First-principles data

hexagonal ScS in P6₃/mmc was studied in r²SCAN+rVV10, where its mass density equals 3.63 g/cc, its cohesion energy equals 5.79 eV/atom and its electronic density of states at the Fermi level N(E_F) equals 0.38 per eV per atom. Measurements on ScS (Fm-3m) find a density of 3.59 g/cm³ (pycnometry).
Within r²SCAN+rVV10, tetragonal Tl₄HgBr₆ in P4/mnc is found to have a heat of formation of -0.9 eV/atom.
RbHgAuSe2 in Cmme was studied in r²SCAN+rVV10, where its calculated band gap equals 1.4 eV.
hexagonal YSeF in P6₃/mmc was studied in DFT-HSE06, where its calculated band gap equals 2.7 eV.
Within DFT-HSE06, monoclinic Pb₃TiO₆ in Cm is found to have a calculated minimum direct band gap of 2.67 eV and a calculated fundamental gap including spin–orbit effects of 2.59 eV.
Within DFT-r2SCAN, tetragonal ScRu₂Si₂ in P4/nmm is found to have a mass density of 6.39 g/cc, an E_hull (compound itself excluded from the hull) of 149 meV/atom, a cohesion energy of 5.92 eV/atom and an electronic density of states at the Fermi level N(E_F) of 0.59 per eV per atom.
Within r²SCAN+rVV10, trigonal CsY(TeO₃)₂ in P-3 is found to have an atomic volume of 24 A^3/atom.
Within DFT-r2SCAN, rhombohedral RbSbF₆ in R-3 is found to have a high-frequency dielectric constant of 2.01, a wavenumber of the lowest optical phonon at the Γ point of 77 cm⁻¹, a highest optical phonon frequency for q → 0 including the nonanalytic term of 680 cm⁻¹, an ω_min of the polar optical modes of 77 cm⁻¹ and a static birefringence of 0.040.
Within r²SCAN+rVV10, rhombohedral GaS in R-3m is found to have an atomic volume of 22 A^3/atom. As measured, GaS (P63/mmc) has a volume of 21.57 Å³/atom (diffraction).
rhombohedral Tl₂AcAgTe₃ in R3m was studied in r²SCAN+rVV10, where its net spin moment equals 0.0 μB/atom.
Within r²SCAN, averaged at 300 K, tetragonal KAg₂SbS₄ in I-42m is found to have a mean hole effective mass m_h* of 0.68 m₀.
Within DFT-r2SCAN, orthorhombic ZrNi₂Pt in Cmcm is found to have an electron-phonon resistivity at 300 K of 23 micro-ohm cm.
Within DFT-r2SCAN, hexagonal Li₃Pt₄Al in P-6m2 is found to have a heat of formation of -0.6 eV/atom.
Within r²SCAN+rVV10, rhombohedral RbInBr₃ in R-3 is found to have an atomic volume of 36 A^3/atom.
trigonal GaSeBr in P3m1 was studied in r²SCAN+rVV10, where its net spin moment equals 0.0 μB/atom.
LiSrP in P63/mmc was studied in r²SCAN+rVV10, where its ε_static (polaron model input) equals 19.4.
cubic LiPdBi in F-43m was studied in DFT-PBEsol, where its logarithmic average phonon frequency ω_log equals 7.8 meV, its clean-limit London penetration depth equals 37 nm, its intrinsic coherence length ξ_0 equals 896 nm and its electron–phonon coupling constant times mean square phonon energy equals 103 meV².
tetragonal ReO₂I₂ in I4/mmm was studied in PBEsol with the coupling to phonons, where its Sommerfeld coefficient equals 18.78 mJ/(mol K²).
Within phonons alone in PBEsol, at 300 K, hexagonal ScSb in P6₃/mmc is found to have an electronic mean free path ℓ at T = 300 K of 22.4 nm.
Ba2BiTaO6 in R-3 (start: r²SCAN) was studied in G0W0@r²SCAN, where its lowest direct QP gap from one-shot GW starting from r2SCAN equals 4.02 eV and its difference between the direct and fundamental band gaps (G0W0 from r2SCAN) equals 0.04 eV. In experiments on Ba2BiTaO6 (R-3), the band gap is 3.2 eV (film, 40 nm, optical absorption).
cubic Ra₂ScSbO₆ in Fm-3m was studied in DFT-r2SCAN, where its mass density equals 8.23 g/cc, its E_hull (compound itself excluded from the hull) equals -94 meV/atom and its cohesion energy equals 5.51 eV/atom.
Within DFT-r2SCAN, rhombohedral Ag₃AsBr₆ in R-3 is found to have a high-frequency dielectric constant of 5.77, a wavenumber of the lowest optical phonon at the Γ point of 24 cm⁻¹, a highest optical phonon frequency for q → 0 including the nonanalytic term of 194 cm⁻¹ and a mean infrared-active phonon frequency of 63 cm⁻¹.
hexagonal KNa₂HSe₂ in P6₃mc was studied in DFT-r2SCAN, where its mass density equals 2.58 g/cc, its E_hull (compound itself excluded from the hull) equals 47 meV/atom and its cohesion energy equals 2.73 eV/atom.
Within DFT-r2SCAN, Zn4In2O7 in P63/mmc (remark: or more) is found to have a hole effective mass in the heaviest direction of 50 m₀.
orthorhombic Ca₂Mg₄Cd₅ in Ibam was studied in DFT-PBEsol, where its mass density equals 4.75 g/cc and its electronic density of states at the Fermi level N(E_F) equals 0.51 per eV per atom.
Within r²SCAN+rVV10, rhombohedral TbOBr in R-3m is found to have a mass density of 6.72 g/cc and an E_hull (compound itself excluded from the hull) of 30 meV/atom.
Within DFT-r2SCAN, hexagonal ScHfN₂ in P6₃/mmc is found to have a width of the transparency window above the lowest plasmon of 0.00 eV, a hyperbolic window width ΔE of 0.00 eV, a chroma of 12, a L* of 65, a CIELAB a* of -10 and a b* of 6.
Within DFT-r2SCAN, rhombohedral CsPbF₃ is found to have a mass density of 5.97 g/cc, an E_hull (compound itself excluded from the hull) of -15 meV/atom and a cohesion energy of 3.93 eV/atom. In experiments on CsPbF3 (Pm-3m), the density is 6 g/cm³.
orthorhombic BPS₄ in I222 was studied in r²SCAN+rVV10, where its calculated band gap equals 2.2 eV. As measured, BPS4 (alloy, Ibam) has a band gap of 3.3 eV (UV-vis-NIR spectroscopy).
Within G0W0 with spin-orbit coupling, orthorhombic Li₂HgOBr₂ in Cmc2₁ is found to have a calculated band gap of 4.8 eV.
orthorhombic YCu₃Ga₂ in Cmmm was studied in PBEsol with the coupling to phonons, where its Sommerfeld coefficient equals 6.87 mJ/(mol K²).
Within optB86b-vdW, AcBiTe in P4/nmm is found to have a net spin moment of 0.0 μB/atom.